Simulation summary

GW (G₀W₀@LDA) predicts that B1 BaS (at p = 2 GPa) has a calculated energy gap of 3.56 eV. As measured, BaS (Fm-3m) at ambient pressure has a band gap of 3.81 eV (an indirect gap, at an unstated temperature). PBE gives MoNb3 in Fm-3m a wavenumber of the lowest-lying optical phonon at the Brillouin zone centre (negative if imaginary) of 185.1 cm-1.